First-principles data

With HSE06, we obtain for orthorhombic vanadium(V) oxide (No. 59) ((100) plane strained biaxially by +3%) a calculated smallest direct gap of 3.838 eV. In experiments on unstrained V2O5 (Pmmn), the smallest direct gap is 2.3 eV (powder, diffuse reflectance).

With PET-OMAD-S (machine-learned potential), we obtain for Si3CSn2 (Imm2) a volume of 20.3 Å³ per atom.

With HSEsol, we obtain for Li2ZnSnS3Se (P1) a volume of 21.6 Å³ per atom.

With EAM (force field), we obtain for Au3Cu5 (No. 65) (under 3 GPa pressure) (remark: without LO-TO splitting) a highest zone-center phonon of 221 cm⁻¹.

Calculations on In4SbP3 (Cm) with PBEsol yield a shear modulus (Hill average) of 27.19 GPa, a Young's modulus (Hill average) of 70.51 GPa, a highest zone-centre vibration of the computed cell of 307.9 cm⁻¹, an energy of mixing from InSb and InP in the P63mc structure of 42.10 meV/atom, a Poisson's ratio (Hill average) of 0.297 and a Vickers hardness (empirical estimate) of 4.105 GPa.

Calculations on Ba3Sc4O9 (No. 146) (lattice parameters set to Ba3Y4O9 values) with evGW@r²SCAN yield a calculated smallest direct gap of 5.827 eV.

With HSE06, we obtain for RuNiGe2 (No. 123) a calculated band gap of 0.00 eV.

With HSE06, we obtain for CaAuAs (No. 187) a volume of 22.9 Å³ per atom.

With HSE06, we obtain for double perovskite barium zinc tungstate ((110) plane strained biaxially by +3.6%) a density of 7.336 g/cm³, a mean distance to the nearest neighbour of 2.129 Å, a shortest distance from O to its first shell of neighbours of 1.929 Å, a longest distance from O to its first shell of neighbours of 2.275 Å and a strain normal to the (110) plane of -2.351 %.

With r²SCAN-L, we obtain for TaPt2 (No. 71) (under 3 GPa pressure) a calculated band gap of 0.00 eV.

With DD-RSH-CAM+SOC, we obtain for delafossite YCuO2 (R-3m) (+1% biaxial strain in the (11-20) plane) a calculated smallest direct gap of 5.130 eV.

Calculations on Pd7Tl (No. 139) with r2SCAN yield a lowest optical phonon at the zone centre (negative if imaginary) of 79.82 cm⁻¹.

With LDA, we obtain for Cd4SSe3 (No. 160) ((0001) plane strained biaxially by +2%) a volume of 27.3 Å³ per atom.

Calculations on wurtzite aluminum nitride (No. 186) with PBEsol (remark: without LO-TO splitting) yield a highest zone-center phonon of 712 cm⁻¹. In the lab, AlN (F-43m) shows a highest zone-centre phonon of 646 cm⁻¹ (film, infrared spectroscopic ellipsometry).

With PBEsol, we obtain for Sc2OS (No. 166) a volume of 13.8 Å³ per atom.

With r2SCAN, we obtain for Hg5S2Te3 (Imm2) a density of 7.681 g/cm³, a lattice constant a of 4.465 Å, a lattice constant c of 6.285 Å and a mean distance from the Hg site to its 4 nearest neighbours of 2.739 Å.